Calculated properties

We ran GGA-PBEsol on AlMn4Ti in F-43m, cubic and found that its computed energy band gap is 0.0 eV.
When a (11-20)-oriented Zn2Cd3Se2Te3 surface in R3m, rhombohedral (6.5 Å thick) is calculated with HISS, the computed energy band gap is 2.6 eV.
We ran r²SCAN+SOC on WNbTa6C4N4 in Fmm2, orthorhombic and found that its computed energy band gap is 0.0 eV.
When a 2D sheet of Sn2Ti2NbS10 in C2/m, monoclinic (1 layer thick) is calculated with PBEsol+DMFT, the computed energy band gap is 0.0 eV.
When a (100)-oriented GaIr2Ti8 surface in C2/m, monoclinic (11.3 Å thick) is calculated with HISS, the computed energy band gap is 0.0 eV.
We ran BEEF-vdW on the (100) surface of GeS2 in Fdd2 (11.9 Å film) (remark: doubtful: the cells may differ in a second way, such as a distortion that only some of them made, so their differences needn't come from the stated change) and found that its computed energy band gap is 1.8 eV. Experimentally, bulk GeS2 (phase not stated) has a band gap of 3.4 eV.
We ran HISS on the (100) surface of GdPd2Si in Pnma (3.7 Å film) and found that its computed energy band gap is 0.0 eV.
We ran r²SCAN on Cs3AgF4 in Immm and found that its computed energy band gap is 2.7 eV.
We ran TM on a (100)-oriented TaZr2Si2 surface in P4/mbm, tetragonal (6.8 Å thick) and found that its computed energy band gap is 0.0 eV.
We ran r²SCAN on a (001)-oriented Y2Sb surface in Pnma, orthorhombic (14.4 Å thick) and found that its computed energy band gap is 0.0 eV.
When a (100)-oriented Al3Co4Ta surface in I4/mmm, tetragonal (8.2 Å thick) is calculated with GGA-PBEsol, the computed energy band gap is 0.0 eV.
When a sheet of TaMo2Se6 in Cm (2 layers) is calculated with r²SCAN+D3(BJ), the computed energy band gap is 0.0 eV.
When a (11-20)-oriented AlCdAsSe surface in R3m, rhombohedral (6.2 Å thick) is calculated with TASK, the computed energy band gap is 1.9 eV.
We ran sX-LDA on the (11-20) surface of In4AlP4Sb in Cm (8.4 Å film) and found that its computed energy band gap is 1.4 eV.
We ran GGA-PBEsol on Sn2PbCs2Te4 in C2/m, monoclinic and found that its computed energy band gap is 0.7 eV.
We ran r²SCAN on a (001)-oriented NiCaSi2 surface in Cmcm, orthorhombic (3.9 Å thick) and found that its computed energy band gap is 0.0 eV.
We ran r²SCAN on Al3Ru2 in I4/mmm, tetragonal and found that its computed energy band gap is 0.0 eV.
We ran HSE on LiNbOsSn in F-43m and found that its computed energy band gap is 0.9 eV.
When the (110) surface of MgRuRhSi in F-43m (6.3 Å film) is calculated with DFT-LDA, the computed energy band gap is 0.0 eV.
We ran EV93 on a 2D sheet of GeS in P3m1, trigonal (number of layers: 5) and found that its computed energy band gap is 0.0 eV. Experiment gives GeS (Pnma) a band gap of 1.6 eV (nanostructure, 60 layers, absorption edge).
When KAs in P212121 is calculated with r²SCAN, the computed energy band gap is 1.0 eV.
We ran HSE on In2LaS4 in Cmmm, orthorhombic and found that its computed energy band gap is 0.0 eV.
When Nb2TaTiN4 in P4mm, tetragonal is calculated with HSE, the computed energy band gap is 0.0 eV.
When Au6PdMg in Fmmm, orthorhombic is calculated with HSE, the computed energy band gap is 0.0 eV.